DFT results

| Formula | Space group | Functional | Remark | Result | experiment |
|---|---|---|---|---|---|
| Cs2TlBiBr6 | Fm-3m | r²SCAN+rVV10 | - | average volume per atom 41.2 A^3/atom | - |
| LiMn5Au3 | C2 | r2SCAN | - | average volume per atom 15.6 A^3/atom | - |
| ZnMn3O2Cl4 | C2 | r²SCAN+U+rVV10 | - | calculated smallest direct gap 2.71 eV | - |
| Li2FeW2O8 | P-1 | r²SCAN+U | - | highest magnetic moment on any atom 3.42 μB; spontaneous magnetization 0.00 T; energetic preference for ferromagnetism over the lowest-lying alternative ordering -2 meV per magnetic atom | - |
| Ta3C2 | P6_3/mmc | r2SCAN | - | average volume per atom 12.7 A^3/atom | - |
| RePt3 | R-3m | r2SCAN | - | average volume per atom 15.1 A^3/atom | - |
| Hf2Zr2In | Cmmm | r2SCAN | - | magnetic moment 0.00 μB/atom | - |
| Tl4SnS4 | P-42_1c | HSE06 | - | calculated energy band gap 1.62 eV | Tl4SnS4 (monoclinic): band gap 1.31 eV |
| LiFeSe2 | Pna2_1 | r2SCAN | - | crystal density 3.95 g/cm3; cohesive energy 3.62 eV/atom | - |
| Mg2NiGa | F-43m | PBE | - | average volume per atom 15.7 A^3/atom | - |
| MnVO4 | P2/c | r2SCAN | - | calculated energy band gap 0.00 eV | - |
| rhombohedral Bi2Te3 | R-3m | vdW-DF-cx | - | ΔEf -0.21 eV/atom | formation enthalpy -79.21 kJ/mol (powder, 298 K, EMF of concentration cells) |
| SrRhH7 | C2 | LDA | - | calculated smallest direct gap 2.32 eV | - |
| inverse spinel Co2TiO4 | Imma | r²SCAN+U+rVV10 | - | highest magnetic moment on any atom 2.57 μB; spontaneous magnetization 0.00 T; energetic preference for ferromagnetism over the lowest-lying alternative ordering -19 meV per magnetic atom | Co2TiO4 (alloy, Fd-3m): ordered moment 2.11 μB (for Co, 1.6 K, neutron powder diffraction) |
| ScTi3Se8 | P-3m1 | r2SCAN | - | average volume per atom 23.2 A^3/atom | - |
| YbMnB4 | Cmmm | r2SCAN | - | average volume per atom 9.4 A^3/atom | - |
| NaAlGe2As4 | I-4 | HSE06 | - | calculated smallest direct gap 0.82 eV | - |
| BaPtTeO6 | P312 | PBE | - | magnetic moment 0.00 μB/atom | - |
| BaSrGe2O6 | Fm-3m | r2SCAN | - | ΔEf -2.36 eV/atom | - |
| RbKPd2F6 | Pmn21 | r2SCAN | - | crystal density 4.79 g/cm3; signed distance to the hull of all other phases (positive above) 3 meV per atom; cohesive energy 3.64 eV/atom | - |
| BaAg4Sn2Sb2 | I4/mmm | r²SCAN+rVV10 | - | crystal density 7.87 g/cm3; signed distance to the hull of all other phases (positive above) 90 meV per atom; cohesive energy 3.28 eV/atom; Fermi-level density of states 0.41 per eV per atom | - |
| NaLiHgO2 | P4/nmm | HSE06 | - | calculated energy band gap 3.56 eV | - |
| KAgFe4O8 | R3m | r²SCAN+U | - | ΔEf -1.34 eV/atom | - |
| Ca2FeO4 | Cmce | r2SCAN | the magnetic order is undecided | highest magnetic moment on any atom 3.01 μB; spontaneous magnetization 0.53 T; magnitude of the spin polarisation P at the Fermi energy 30 %; energetic preference for ferromagnetism over the lowest-lying alternative ordering 0.0 meV per magnetic atom | - |